Computed values

## HfTi3Si2 (Fmm2)
PET-OMat-S (machine-learned potential) results
remark: without LO-TO splitting
top zone-centre optical mode: 405 1/cm

## Ca$_3$CoO$_6$ (Fm$\bar{3}$m, no. 225)
MACE-MPA-0 (machine-learned potential) results
remark: without LO-TO splitting
top zone-centre optical mode: 750 1/cm

## Ba2LuWO6 (P4/mmm)
MACE-MPA-0 (machine-learned potential) results
remark: without LO-TO splitting
top zone-centre optical mode: 744 1/cm

## C$_{16}$H$_8$Br$_2$N$_2$O$_2$ (P2$_1$/c, no. 14)
r2SCAN+D3(BJ) results
remark: without LO-TO splitting
top zone-centre optical mode: 3446 1/cm
measured: highest zone-centre phonon = 3283 cm⁻¹ (powder, infrared absorption in KBr)

## ScSeTe (P-1)
PBEsol results
remark: without LO-TO splitting
top zone-centre optical mode: 257 1/cm

## TiCr2Ag9 (P4/mmm)
MACE-MPA-0 (machine-learned potential) results
remark: without LO-TO splitting
top zone-centre optical mode: 165 1/cm

## NiAl$_2$Cu$_5$ (Pmmm, no. 47)
PET-OMat-S (machine-learned potential) results
remark: without LO-TO splitting
top zone-centre optical mode: 316 1/cm

## Sr$_2$Pd$_4$ZnGe$_3$ (P$\bar{4}$m2, no. 115)
SevenNet-0 (machine-learned potential) results
remark: without LO-TO splitting
top zone-centre optical mode: 178 1/cm

## PdTe (Fm-3m)
optB88-vdW results
remark: without LO-TO splitting
top zone-centre optical mode: 133 1/cm

## Cd$_2$HgS$_2$Te (Imm2, no. 44)
Stillinger-Weber (force field) results
remark: without LO-TO splitting
top zone-centre optical mode: 363 1/cm

## Zn$_2$AgS$_4$ (Fd$\bar{3}$m, no. 227)
SevenNet-0 (machine-learned potential) results
remark: without LO-TO splitting
top zone-centre optical mode: 330 1/cm

## Pb3ZnS4 (Pmn21)
PET-MAD-S 1.6 (machine-learned potential) results
remark: without LO-TO splitting
top zone-centre optical mode: 279 1/cm

## WCo$_4$Ga$_3$ (P4/mmm, no. 123)
PET-OMat-S (machine-learned potential) results
remark: without LO-TO splitting
top zone-centre optical mode: 254 1/cm

## C$_8$H$_6$Se$_2$ (P2$_1$/c, no. 14)
r2SCAN+D3(BJ) results
remark: without LO-TO splitting
top zone-centre optical mode: 3237 1/cm

## Ga$_2$Al$_2$NP$_3$ (P3m1, no. 156)
PET-OMat-S (machine-learned potential) results
remark: without LO-TO splitting
top zone-centre optical mode: 573 1/cm

## TiMoWO$_9$ (P4mm, no. 99)
SevenNet-l3i5 (machine-learned potential) results
remark: without LO-TO splitting
top zone-centre optical mode: 888 1/cm

## Zr$_4$HfMoN$_6$ (C2/m, no. 12)
PBEsol results
remark: without LO-TO splitting
top zone-centre optical mode: 747 1/cm

## trigonal Se (P3$_1$21, no. 152), uniaxial strain ∥ [11$\bar{2}$0]: +4.5%, transverse dimensions constant
r2SCAN+D3(BJ) results
remark: without LO-TO splitting
top zone-centre optical mode: 241 1/cm
measured: unstrained Se (trigonal, P3121): highest zone-centre phonon = 29.5 meV (A1 mode, Raman)

## AgAl2S3I (Cm)
PET-OMat-S (machine-learned potential) results
remark: without LO-TO splitting
top zone-centre optical mode: 445 1/cm

## FePt$_2$Ag (P4/mmm, no. 123)
PET-OMat-S (machine-learned potential) results
remark: without LO-TO splitting
top zone-centre optical mode: 243 1/cm

## NaH$_6$PO$_6$ (P2$_1$2$_1$2$_1$, no. 19)
r2SCAN results
remark: without LO-TO splitting
top zone-centre optical mode: 3719 1/cm

## NbCu$_3$ (Pm$\bar{3}$m, no. 221)
MACE-MPA-0 (machine-learned potential) results
remark: without LO-TO splitting
top zone-centre optical mode: 174 1/cm

## V7Ag (Im-3m)
PET-OMAD-S (machine-learned potential) results
remark: without LO-TO splitting
top zone-centre optical mode: 317 1/cm

## α′-Ag3In (Pm-3m)
r2SCAN results
remark: without LO-TO splitting
top zone-centre optical mode: 148 1/cm